DFT results

lutetium scandate (LuScO<sub>3</sub>) [Pnma] | PBEsol | average volume per atom 11.7 Å^3/atom
CdAl<sub>2</sub>Ir<sub>21</sub> [Immm] | PBEsol | average volume per atom 14.2 Å^3/atom
Ag<sub>2</sub>Pt<sub>3</sub> [I4/mmm] | SevenNet-l3i5 (machine-learned potential) | average volume per atom 16.5 Å^3/atom
ZnIrLa [P-6m2] | PBEsol | average volume per atom 21.2 Å^3/atom
SrGeN2 [P21/c] | r²SCAN | average volume per atom 15.2 Å^3/atom
Ga<sub>2</sub>Ir [P-62m] | SevenNet-l3i5 (machine-learned potential) | average volume per atom 15.2 Å^3/atom [expt.: Ga2Ir (Cmcm): volume = 15.32 Å³/atom (diffraction)]
Pd<sub>4</sub>CaGe<sub>2</sub> [P4<sub>2</sub>/mnm] | PBEsol | average volume per atom 16.8 Å^3/atom
Au<sub>3</sub>Na<sub>2</sub>KC<sub>6</sub> [C2/m] | LDA | average volume per atom 18.4 Å^3/atom
VBi<sub>2</sub>SbO<sub>8</sub> [I-4] | PBEsol+U | average volume per atom 13.3 Å^3/atom
Au<sub>3</sub>Ba<sub>6</sub>AsP<sub>2</sub> [Immm] | PET-OMat-S+D3(BJ) (machine-learned potential) | average volume per atom 30.4 Å^3/atom
Bi<sub>2</sub>Au<sub>3</sub>Cd<sub>5</sub>Pd<sub>8</sub> [Cm] | MACE-MPA-0 (machine-learned potential) | average volume per atom 18.5 Å^3/atom
Sc<sub>5</sub>Sb<sub>3</sub>AsS [Imm2] | r²SCAN | average volume per atom 23.0 Å^3/atom
Sr<sub>2</sub>TeBr<sub>2</sub> [P-3m1] | PBEsol (remark: doubtful: it relaxed to a cell whose proportions differ from the given one's by over 8%) | average volume per atom 34.7 Å^3/atom
SrZn2As2 [I4/mmm] | PBEsol | average volume per atom 21.0 Å^3/atom
SrCuLuSe<sub>3</sub> [Cmcm] | PBEsol | average volume per atom 22.8 Å^3/atom
wolframite-type magnesium tungstate | PBEsol | average volume per atom 11.0 Å^3/atom [expt.: volume = 11.00 Å³/atom (diffraction)]